* orthorhombic Al3Hf (Fmmm): PET-OMAD-S (machine-learned potential) compression modulus 104 GPa
* brucite MgH2O2 (P-3m1): PBE+D3(BJ) compression modulus 57 GPa; vs lab value: bulk modulus 36.7 GPa (brucite (CdI2-type, trigonal), single crystal, 300 K, Brillouin spectroscopy)
* ZnTe (F-43m): PET-OMAD-S (machine-learned potential) compression modulus 49 GPa; vs lab value: bulk modulus 51 GPa
* cubic La4PTe3 (Pm-3m): PBEsol compression modulus 66 GPa